Within r²SCAN, Zn3AsBr3 in Pm, monoclinic (remark: without LO-TO splitting) is found to have a highest Γ-point phonon frequency of 298 1/cm.
In2GeO in R-3m was studied in GGA-PBEsol (remark: without LO-TO splitting), where its highest Γ-point phonon frequency equals 546 1/cm.
Tl2CuAgS4 in I-42m, tetragonal was studied in r²SCAN (remark: without LO-TO splitting), where its highest Γ-point phonon frequency equals 291 1/cm.
Y2Sr3O6 in I4/mmm, tetragonal (lattice parameters set to Sr3Sc2O6 values) was studied in GGA-PBEsol (remark: without LO-TO splitting), where its highest Γ-point phonon frequency equals 684 1/cm.
Within r2SCAN+D3(BJ), Ga2AlTe3 in C2/m (+1.2% uniaxial strain along [010]) (remark: without LO-TO splitting) is found to have a highest Γ-point phonon frequency of 378 1/cm.
Zr2HfS4Se2 in P-3m1, trigonal was studied in PET-OMat-S+D3(BJ) (machine-learned potential) (remark: without LO-TO splitting), where its highest Γ-point phonon frequency equals 336 1/cm.
NbAlBa2O6 in Fm-3m, cubic was studied in GGA-PBEsol (remark: without LO-TO splitting), where its highest Γ-point phonon frequency equals 760 1/cm.
Sn2ZrS2Se4 in C2/m, monoclinic (under an applied pressure of 0.5 GPa) was studied in r2SCAN+D3(BJ) (remark: without LO-TO splitting), where its highest Γ-point phonon frequency equals 310 1/cm.
Within r2SCAN+D3(BJ), SnCs2BrCl3I2 in Fmm2, orthorhombic (remark: without LO-TO splitting) is found to have a highest Γ-point phonon frequency of 280 1/cm.
PbBrI in P2_1/m, monoclinic (+1% isotropic strain within the (100) plane) was studied in r2SCAN+rVV10 (remark: without LO-TO splitting), where its highest Γ-point phonon frequency equals 120 1/cm.
Within GGA-PBEsol, TlKI2 in R3m, rhombohedral (uniaxial [11-20] strain of +1.5%) (remark: without LO-TO splitting) is found to have a highest Γ-point phonon frequency of 109 1/cm.
Within r2SCAN+rVV10, Sn4S3SeTe4 in P3m1, trigonal (remark: without LO-TO splitting) is found to have a highest Γ-point phonon frequency of 286 1/cm.
Within r²SCAN, CuAl2-type CuIn2 in I4/mcm (remark: without LO-TO splitting) is found to have a highest Γ-point phonon frequency of 165 1/cm.
Within GGA-PBEsol, AlAgS2 in C2, monoclinic (remark: without LO-TO splitting) is found to have a highest Γ-point phonon frequency of 456 1/cm.
SnBa2F6 in Immm, orthorhombic was studied in GGA-PBEsol (remark: without LO-TO splitting), where its highest Γ-point phonon frequency equals 308 1/cm.
GaSb-I (+1.5% isotropic strain within the (110) plane) was studied in r²SCAN (remark: without LO-TO splitting), where its highest Γ-point phonon frequency equals 220 1/cm. Measurements on unstrained GaSb (zinc blende, F-43m) find a highest zone-centre phonon of 225.6 cm⁻¹ (Raman scattering).
Au2ZnSiO4 in I-4 was studied in r²SCAN (remark: without LO-TO splitting), where its highest Γ-point phonon frequency equals 877 1/cm.
Within r²SCAN, Al3Pt2Sc in P6/mmm, hexagonal (remark: without LO-TO splitting) is found to have a highest Γ-point phonon frequency of 520 1/cm.
B3As2Sb in Imm2 was studied in r²SCAN (remark: without LO-TO splitting), where its highest Γ-point phonon frequency equals 684 1/cm.
Within vdW-DF2, BaO in P6_3mc, hexagonal (lattice parameters set to PbO values) (remark: without LO-TO splitting) is found to have a highest Γ-point phonon frequency of 378 1/cm. Experimentally, unstrained BaO (Fm-3m) has a highest zone-centre phonon of 146 cm⁻¹ (infrared TO mode).
Sn2PbSe3 in Immm, orthorhombic was studied in GGA-PBEsol (remark: without LO-TO splitting), where its highest Γ-point phonon frequency equals 135 1/cm.
YTlSSe in P-6m2 was studied in LC-ωPBE (remark: without LO-TO splitting), where its highest Γ-point phonon frequency equals 309 1/cm.
Within MACE-MPA-0 (machine-learned potential), RhZr2Y in P4mm, tetragonal (remark: without LO-TO splitting) is found to have a highest Γ-point phonon frequency of 180 1/cm.
N2H8AtCl in F-43m, cubic (under an applied pressure of 3 GPa) was studied in r2SCAN+D3(BJ) (remark: without LO-TO splitting), where its highest Γ-point phonon frequency equals 3247 1/cm.
Within MACE-MPA-0 (machine-learned potential), PdRuP in P4/nmm, tetragonal (remark: without LO-TO splitting) is found to have a highest Γ-point phonon frequency of 402 1/cm.
AlGa3In2As6 in Pmm2, orthorhombic was studied in GGA-PBEsol (remark: without LO-TO splitting), where its highest Γ-point phonon frequency equals 358 1/cm.
tetragonal GaAgS2 (uniaxial [110] strain of +2.4%) was studied in GGA-PBEsol (remark: without LO-TO splitting), where its highest Γ-point phonon frequency equals 352 1/cm. As measured, unstrained GaAgS2 (I-42d) has a highest zone-centre phonon of 368 cm⁻¹ (a transverse E mode).
Within r²SCAN, TaVGe4 in C2/m, monoclinic (remark: without LO-TO splitting) is found to have a highest Γ-point phonon frequency of 252 1/cm.
CuMo in P4/mmm, tetragonal was studied in GGA-PBEsol (remark: without LO-TO splitting), where its highest Γ-point phonon frequency equals 257 1/cm.
Within PET-OMat-S (machine-learned potential), Ga3Co2Nb3 in P-62m, hexagonal (remark: without LO-TO splitting) is found to have a highest Γ-point phonon frequency of 236 1/cm.
Within GGA-PBEsol, NiRuMo2 in P4/mmm, tetragonal (remark: without LO-TO splitting) is found to have a highest Γ-point phonon frequency of 242 1/cm.
Na3SbTe3 in R3m, rhombohedral was studied in MACE-MPA-0 (machine-learned potential) (remark: doubtful: it relaxed to a cell whose proportions differ from the given one's by over 8%; without LO-TO splitting), where its highest Γ-point phonon frequency equals 170 1/cm.